Calculated properties

| crystal | symmetry | method | remark | result | lab value |
|---|---|---|---|---|---|
| Ba1 Hf1 N2 | P4/nmm, tetragonal | GW (G0W0 from r2SCAN) | - | computed smallest direct band-gap energy Eg,dir 2.52 eV; spectral weight of the quasiparticle peak at the VBM 0.76; quasiparticle renormalization factor Z at the CBM 0.80; bandgap calculated with spin–orbit coupling (SOC) 2.43 eV; computed smallest same-k valence-to-conduction gap with SOC 2.43 eV | smallest direct gap = 2.18 eV (298 K, diffuse reflectance), band gap = 2.17 eV (polycrystal, optical absorption edge) |
| Cu9 Dy2 Mn3 P7 | P6̄, hexagonal | r2SCAN meta-GGA | - | formation energy from the elements -0.58 eV atom⁻¹ | - |
| Chevrel phase InMo₆Se₈ | - | r2SCAN meta-GGA | - | density of states at the Fermi level 0.63 per eV per atom | - |
| Ba8 O2 Pt1 | C2/m, monoclinic | r2SCAN+rVV10 | metallic, and in good metals electrons carry most of the heat | K/G 1.92; longitudinal wave speed cL 2.10 km/s; vt 1.16 km/s; Debye sound velocity vD 1.30 km/s; TD 106 K; minimum phonon thermal conductivity 0.18 W/m·K | - |
| Fe2 Li1 Na1 P2 | P4mm, tetragonal | r2SCAN meta-GGA | - | maximum integrated spin magnetization within an atomic sphere 2.54 μ_B | - |
| As3 Ca3 Ga1 | Pnma, orthorhombic | r2SCAN meta-GGA | - | gallium 4s occupation number per atom 1.1; barycentre of the filled part of the Ga 4s band referenced to the valence band edge Ev -7.29 eV; gallium 4p occupation number per atom 2.1; arsenic 4s occupation number per atom 1.7; barycentre of the filled part of the As 4s band referenced to the valence band edge Ev -10.24 eV; arsenic 4p occupation number per atom 4.5 | - |
| Ba2 La3 Sn4 | P2₁/c, monoclinic | r2SCAN meta-GGA | - | net spin moment with SOC 0.93 μB per formula unit | - |
| La3 O8 Os1 | P1̄, triclinic | r2SCAN meta-GGA | - | lanthanum 5d occupation number per atom 1.1; barycentre of the filled part of the La 5d band referenced to the valence band edge Ev -3.18 eV; lanthanum 4f occupation number per atom 0.2; barycentre of the filled part of the La 4f band referenced to the valence band edge Ev -2.26 eV; osmium 5d occupation number per atom 4.8; barycentre of the filled part of the Os 5d band referenced to the valence band edge Ev -6.28 eV | - |